[B3LYP] NbPO5 (P4/nmm): theoretical band-gap energy = 5.10 eV
[HSE06@PBE] indium gallium sulfide (InGaS3) (R3c), (11-20) surface, 6.4 Å thick film: EA = 4.77 eV
[DFT-PBEsol] lanthanum chromium germanide (LaCrGe3) (P6_3/mmc): electronic DOS in a window of about ±0.4 eV centered on the Fermi energy = 0.401 states/eV per atom, spin polarization ratio near the Fermi energy = -14.07 %, maximum site-projected spin moment = 1.365 μB; vs expt.: ordered moment = 1.4 μB (hexagonal perovskite, for Cr, 5 K, neutron powder diffraction)
[DFT-PBEsol] silver arsenide (AgAs2) (Pnnm), (001) surface, 6.8 Å thick film: E_vac − EF = 4.14 eV
[MACE-MPA-0 (machine-learned potential)] YSc3InN5 (R3m), O substituting for N (site 5 of 5), 1 in 20: substitution energy = -3.05 eV
[PBE+D3] CaBiS2F (P4/nmm), 2D sheet, thickness of 2 layers (remark: doubtful: the k-points may have missed a band edge, or a crossing of bands): EA = 4.45 eV
[DFT-PBEsol] HfNBr, neutral hafnium vacancy in a sheet, 24-site supercell (remark: doubtful): E_vac − EF = 6.66 eV
[DFT-PBEsol] yttrium nickel bismuth antimonide (Y2Ni2BiSb) (R3m), (11-20) surface, 4.5 Å thick film: γ_surf = 1.26 J m-2
[LDA (VWN)] Pb4Te2SSe (Pmmm) (remark: doubtful: it includes the strain energy of another functional's geometry): energy relative to the composition-weighted average of Pb4S3Se and Pb4Te3Se in their Pmmm forms = 50.32 meV/atom
[DFT (LDA)] SnGe5Si2 (P3m1), boron-for-silicon substitution (site 2 of 2), on 1 of 8 sublattice sites (remark: doubtful): electronic DOS in a window of about ±0.4 eV centered on the Fermi energy = 0.081 states/eV per atom
[DFT-PBEsol] calcium telluride (CaTe), film, in (110) orientation,, ca. 9 Å thick, outermost calcium exchanged for cadmium: mean nearest-neighbour (NN) spacing = 2.926 Å, vertical distance between the top and bottom atoms = 6.984 Å, nearest-neighbour distance from a substitution site to the rest of the slab = 2.843 Å
[DFT (LDA)] indium gallium selenide (InGa3Se4) (P3m1), neutral gallium antisite on the selenium site (site 3 of 4), 32-site supercell (remark: doubtful: the moment doesn't fit the electron count, so bands are partly filled on this k-mesh): cell spin magnetic moment = 0.557 μB, maximum site-projected spin moment = 0.188 μB
[MACE-MPA-0 (machine-learned potential)] GaAl2PAs2 (I-4m2): volume per atom = 22.5 Å3/atom
[DFT-PBE] TaCu (R-3m), neutral Ta vacancy, 32-atom cell: average outward displacement of the defect's nearest neighbors = -0.032 Å, largest atomic shift in the host crystal = 0.037 Å
[PET-MAD-S 1.6 (machine-learned potential)] Cd3F2BrCl3 (Fmm2): maximum phonon frequency at Γ (simulation cell) = 521.1 cm^-1, energy relative to the composition-weighted average of Cd3F2Br4 and Cd3F2Cl4 in their I4/mmm forms = -0.043 meV/atom
[MS2] anhydrite (CaSO4) (Cmcm): theoretical band-gap energy = 6.59 eV
[DFT-r2SCAN] Th-Ni compound Th2Ni17 (P6_3/mmc), neutral nickel vacancy (14-fold site), 38-site supercell: electronic DOS in a window of about ±0.4 eV centered on the Fermi energy = 1.041 states/eV per atom, spin polarization ratio near the Fermi energy = -61.25 %, cell spin magnetic moment = 14.51 μB, maximum site-projected spin moment = 0.711 μB
[DFT-PBEsol] vanadium mercury germanide (V6HgGe) (Pm-3), neutral germanium antisite on the mercury site, 32-atom supercell, elemental reference states: defect formation enthalpy ΔHf = -2.48 eV
[DFT (LDA)] GaAlO3 (P1), neutral O vacancy (site 2 of 6), 30-atom cell, from the pure elements (remark: doubtful: it includes the strain energy of another functional's geometry): defect formation enthalpy ΔHf = 7.03 eV
[DFT-PBE] cubic perovskite LiBaF3: a-axis length = 4.045 Å; vs expt.: a = 3.996 Å (inverse cubic perovskite, X-ray powder diffraction)
[DFT-r2SCAN] Mg-Ga-Bi compound Mg4GaBi (R-3m): electronic DOS in a window of about ±0.4 eV centered on the Fermi energy = 0.132 states/eV per atom
[DFT-r2SCAN] Al2CS (R3m), P substituting for C, under -3.6% of biaxial strain in the (0001) plane (on the ordered crystal's own axes), 1 in 7: theoretical width of the largest electronic gap close to EF = 0.895 eV, theoretical occupied-unoccupied gap = 0.000 eV
[rev-vdW-DF2] cadmium magnesium zinc telluride (CdMgZn2Te4) (Pm) (remark: doubtful: it includes the strain energy of another functional's geometry): ΔEf = -0.50 eV atom⁻¹
[WC] W2GeSi3 (P2/m), neutral silicon antisite on the germanium site, 24-atom supercell, elemental reference states (remark: doubtful: it includes the strain energy of another functional's geometry): defect formation enthalpy ΔHf = -0.76 eV